Calculated properties

DFT-PBEsol predicts that Fr2NaLiTe2 (P-4m2) has a direction-averaged hole mass m$_{h}$ (harmonic mean) of 0.743 m0, a G$_{H}$ of 8.23 GPa, an aggregate Young's modulus Y (VRH) of 21.26 GPa, a single-crystal elastic constant C11 of 29.06 GPa and a single-crystal elastic constant C12 of 9.18 GPa.
DFT (r2SCAN) predicts that PbTi$_{7}$ (I4/mmm) has a mean atomic volume of 18.0 Å³/atom.
LAK gives α-TeO$_{2}$ (P4$_{1}$2$_{1}$2) (+3% biaxial strain in the (001) plane) an onset energy of strong light absorption (abs. coeff. 10/μm) of 3.856 eV, a reflectance R at λ = 589 nm of 15.46 %, a n(589 nm) of 2.296, an extinction coefficient at 589 nm of 0.000, a n(193 nm) of 1.869 and an extinction coefficient at 193 nm of 1.368. In the lab, unstrained TeO2 (paratellurite, P41212) shows a refractive index of 2.41 (single crystal).
DFT (r2SCAN) predicts that CaSr$_{2}$BaTe$_{4}$ (P2/m) has a lowest optical phonon frequency at Γ (imaginary shown as negative) of 48.51 1/cm.
DFT (r2SCAN) gives LiGaO2 (R-3m) a CBM effective mass of 0.35 m0.
DFT (LDA) gives 1T-TiSe$_{2}$ (-1.5% uniaxial strain along [1-100]) a N(E) within ~0.2 eV of E$_{F}$ of 0.335 states/eV per atom and a mean magnitude of the group velocity on the Fermi surface of 3.757 10⁵ m/s.
PBEsol+DMFT predicts that Fe$_{4}$MnV (F$\bar{4}$3m) has a maximum PM-phase persistent d-shell moment of 3.584 μB and a maximum instantaneous local moment of a d shell of 3.743 μB.
hybrid DFT (HSE06) predicts that NiAgI$_{4}$ (C2) has a theoretical E$_{g}$ of 0.79 eV.
PET-OMat-S (machine-learned potential) predicts that PtFe$_{3}$Mn (I4mm) has a bulk elastic modulus of 125 GPa.
MN15 gives NiCl$_{2}$ (P2$_{1}$/c) (on the lattice of PdCl2) a theoretical minimum direct band gap of 4.892 eV. In the lab, unstrained NiCl2 (R-3m) shows a band gap of 4.7 eV (single crystal, 100 K, photoconductivity).
DFT-PBEsol gives AgCuHgGeSe4 (Ama2) a N(E) within ~0.4 eV of E$_{F}$ of 0.394 states/eV per atom and an energy relative to the ordered I$\bar{4}$ structure of 67.43 meV per atom.
PBEsol+SOC gives AlCoRhMn (F$\bar{4}$3m) a magnetization M of 1.01 Bohr magnetons per atom.
r2SCAN+rVV10 gives NbW5Mo2 (P42/mmc) (remark: doubtful: it includes the strain energy of another functional's geometry) an energy relative to the ordered I4/mmm structure of 0.762 meV per atom.
DFT (r2SCAN) predicts that BaLa2O2 (I4/mmm) (+1% biaxial strain in the (110) plane) (remark: doubtful: the average over energy may be far from the value at the Fermi level itself, and can even change the other way) has a N(E) within ~0.2 eV of E$_{F}$ of 0.870 states/eV per atom.
DFT (r2SCAN) gives Mg4GaPb (R-3m) a mass per unit volume of 4.247 g/cc and an average distance from each atom to its closest neighbor of 2.798 Å.
DFT (r2SCAN) gives TiAlAuSe$_{4}$ (I$\bar{4}$) (on the lattice of AgAlTiSe4) an onset energy of strong light absorption (abs. coeff. 10/μm) of 1.548 eV, a reflectance R at λ = 589 nm of 39.38 %, a n(589 nm) of 3.661, an extinction coefficient at 589 nm of 1.560, a n(193 nm) of 1.844 and an extinction coefficient at 193 nm of 1.398.